DFT results

TlLiNa₂I₄ (space group #65), under biaxial strain of +1% in the (010) plane
functional: PET-MAD-S 1.6 (machine-learned potential)
strain energy E_s: 0.794 meV per atom
mean in-plane stress (negative in compression): 0.367 GPa

Zn₂SrO₃ (space group #71)
functional: DFT-r2SCAN
softest optical mode frequency at q = 0 (negative if unstable): 95.61 1/cm
one-third of the trace of the high-frequency dielectric tensor: 4.145
directionally averaged long-wavelength refractive index: 2.036

Ba2SnS4 (space group Ama2)
functional: r²SCAN+SOC
formation enthalpy: -1.70 eV/atom

PbSnSi₂O₈ (space group #10)
functional: DFT (LDA)
reciprocal of the direction-averaged inverse hole effective mass: 1.501 m₀

BaSrSn2N4 (space group I-4)
functional: DFT-PBEsol
remark: doubtful
static relative permittivity: 17.2

skutterudite CoSb₃
functional: DFT-HSE06
calculated energy gap: 0.68 eV
experiment: band gap 0.23 eV (skutterudite)

Cd₂YAsO₆ (space group #146)
functional: DFT-PBEsol
static relative permittivity: 20.5

Be₇CdS₅Se₃ (space group #156)
functional: DFT-HSE06
calculated smallest direct gap: 2.973 eV

YInO₂ (space group #166)
functional: SCAN
electronic DOS in a window of about ±0.2 eV centered on the Fermi energy: 0.206 states/eV per atom
mean magnitude of the group velocity on the Fermi surface: 5.217 10⁵ m/s

Bi₂Ag₃Rb₂Fr (space group #166)
functional: DFT-PBEsol
average volume per atom: 34.8 Å³/atom

Cr₂Sr₂OTe₂F₂ (space group #139), at 12 GPa
functional: DFT-r2SCAN
average volume per atom: 17.0 Å³/atom

β-FeB (space group #62)
functional: DFT-r2SCAN
electronic DOS in a window of about ±0.2 eV centered on the Fermi energy: 0.525 states/eV per atom
spin polarization near the Fermi level: -44.91 %
largest on-site spin moment: 2.176 μ_B
experiment: ordered moment 1.1 μB (for Fe, 4 K, magnetisation)

RhMoZrHf (space group #99), at 6 GPa
functional: DFT-r2SCAN
remark: without LO-TO splitting
highest Γ-point phonon frequency: 226 1/cm

Nb2Ir3 (space group Immm)
functional: DFT (LDA)
average volume per atom: 15.1 Å³/atom

Sc₂CuAgS₄ (space group #121)
functional: DFT-r2SCAN
remark: without LO-TO splitting
highest Γ-point phonon frequency: 345 1/cm

CsK2In2I5 (space group C2/m)
functional: PET-MAD-S 1.6 (machine-learned potential)
B_0: 11 GPa